Computed values

r2SCAN+rVV10 run on ScHf₃Zr₂CuTe₂ (Amm2) finished: compression modulus = 118 GPa
r2SCAN+U run on LiMoO₂ (C2/m) finished: net spin moment = 0.00 μB/atom
HSE06 run on Cs2PdC2 (P-3m1) finished: calculated minimum direct band gap = 2.65 eV
HSE06 run on Sc2MoAs2S2 (R3m) finished: calculated E_gap = 0.19 eV
r²SCAN run on HgZn3 (Pnma) finished: volumetric mass density = 9.50 g cm⁻³, cohesive energy per atom = 1.12 eV per atom, DOS(E_F) = 0.234 per eV per atom
r2SCAN+rVV10 run on ZrSn₂Se₄ (C2/m), (100) face finished: γ_surf = 0.22 J/m2
PBEsol run on Heusler Cu₂HfAl, (331) face finished: γ_surf = 2.08 J/m2
r²SCAN run on PdPtCu₆ (Fm3̄m) finished: volume per atom = 12.4 Å³/atom
Boltzmann equation in PET-OMat, on a structure that the potential relaxed and DFT didn't run on LaLuV2O6 (Pmn21), temperature: 300 (remark: without scattering by spins) finished: average lattice thermal conductivity at room temperature from the Boltzmann transport equation with a machine-learned potential = 4.44 W/(m·K), lattice thermal conductivity along the most conductive direction at room temperature from the Boltzmann transport equation with a machine-learned potential = 4.87 W/(m·K), lowest directional lattice thermal conductivity at room temperature from the Boltzmann transport equation with a machine-learning interatomic potential = 3.79 W/(m·K), κ_L,max/κ_L,min at room temperature (MLIP, BTE) = 1.28, direction-averaged LTC in the isotopically pure limit at room temperature (MLP-based phonon BTE) = 4.44 W/(m·K), MLIP lattice thermal conductivity in the a direction at room temperature from the phonon BTE = 4.68 W/(m·K)
r2SCAN+rVV10 run on NbTeI₃ (P2/c), (100) face finished: γ_surf = 0.15 J/m2
r2SCAN+rVV10 run on Be2PoTe (P3m1), temperature: 300 finished: phonon thermal conductivity κ_ph in the direction where it is highest, from the Boltzmann equation with r2SCAN at room temperature = 43.66 W/(m·K), directionally averaged lattice thermal conductivity κ_l at room temperature for a monoisotopic composition (Peierls–Boltzmann equation, r2SCAN) = 47.52 W/(m·K), 4-phonon to total scattering rate ratio for heat-carrying modes (phonon BTE, r2SCAN, 300 K) = 9.5 %, phonon mean free path at 50% cumulative lattice thermal conductivity at room temperature (BTE, r2SCAN) = 127.1 nm, r2SCAN-BTE κ_l ∥ a at room temperature = 43.66 W/(m·K), r2SCAN lattice thermal conductivity κ_L in the b direction at room temperature from the phonon Boltzmann equation = 43.66 W/(m·K)
HSE06 run on Zn₃AsI₃ (Pmm2) finished: calculated minimum direct band gap = 2.55 eV
r²SCAN run on ScTi₂B₆ (R3̄m) finished: volume per atom = 9.0 Å³/atom
r²SCAN run on zircon gadolinium vanadate, (310) face finished: γ_surf = 0.77 J/m2
r2SCAN+rVV10 run on ordered MoTe₁.₂₅Se₀.₇₅ (Pm) finished: compression modulus = 44 GPa
r²SCAN run on Ru₂TiGe (P6₃/mmc) finished: net spin moment = 0.00 μB/atom
r2SCAN+rVV10 run on CsKSn₂S₃ (R32) finished: net spin moment = 0.00 μB/atom
r2SCAN+rVV10 run on RuAs₄ (P2₁/c) finished: net spin moment = 0.00 μB/atom
HSE06 run on Sc₂SeS₂ (Immm) finished: calculated E_gap = 2.14 eV
r²SCAN run on Zn₃BeSe₄ (R3m) finished: compression modulus = 68 GPa
r2SCAN with independent particles and HSE06's gap, at long wavelengths run on Ca₃IrO₆ (R3̄) finished: Δn(ω→0) in the IPA = 0.067, zero-frequency IPA refractive index n(0) = 2.21
r2SCAN+U run on SrFeO4 (I41/a) finished: maximum on-site magnetic moment = 1.43 μB, volume magnetization μ_0M = 0.00 T, energy change from FM to the most stable non-FM ordering = -7 meV per magnetic atom
r²SCAN run on Hf2AlC MAX phase (P63/mmc) finished: net spin moment = 0.00 μB/atom
Boltzmann equation in PET-OMat, on a structure that the potential relaxed and DFT didn't run on Ba3Sr2Co2N4 (Pccn), temperature: 300 finished: wave-like tunneling fraction of κ_L at room temperature from the Boltzmann transport equation with a machine learning potential = 21.72 %, relative weight of the four-phonon channel in the scattering of phonons that carry heat, from MLIP-based Boltzmann transport at room temperature = 15.4 %, cutoff MFP giving half of the total lattice thermal conductivity at room temperature by the BTE with a machine-learned force field = 25.8 nm, MLIP lattice thermal conductivity in the a direction at room temperature from the phonon BTE = 1.14 W/(m·K), κ_ph,b (300 K, MLIP + BTE) = 1.12 W/(m·K), κ_ph ∥ c (300 K, BTE, ML potential) = 1.30 W/(m·K)
DD-r2SCANH run on Ca₅Ti₄O₁₃ (Cmc2₁) finished: offset of the lowest direct gap above the band gap computed with DD-r²SCANH = 0.00 eV
HSE06 run on GeO2 (C2/c) finished: calculated E_gap = 5.12 eV [observed: GeO2 (rutile, P42/mnm): band gap = 4.68 eV (10 K, optical absorption)]
r2SCAN+rVV10 run on KAl2GeAs (P63mc), (10-10) surface finished: ionisation energy = 3.29 eV
r2SCAN with independent particles and HSE06's gap, at 589 nm run on Si₃F₁₀ (P1̄) finished: birefringence Δn at 589 nm for a photon energy below the direct gap = 0.340, n at 589 nm (for ħω < direct E_g) = 1.43
r2SCAN+rVV10 run on Cs₂AgGaBr₄Cl₂ (I4/mmm), (114) face (remark: perhaps lowered by a distortion) finished: γ_surf = 0.25 J/m2
r²SCAN run on Mg₂NbO₂F₃ (Pm) finished: net spin moment = 0.00 μB/atom
r2SCAN+rVV10 run on GeSbSe (C2/m) finished: phonon thermal conductivity κ_ph in the direction where it is highest, from the Boltzmann equation with r2SCAN at room temperature = 5.80 W/(m·K)
r²SCAN run on Mg₂InBi₂ (P3̄m1) finished: volumetric mass density = 6.42 g cm⁻³, E_hull (compound itself excluded from the hull) = 77 meV/atom, cohesive energy per atom = 2.24 eV per atom, DOS(E_F) = 0.35 per eV per atom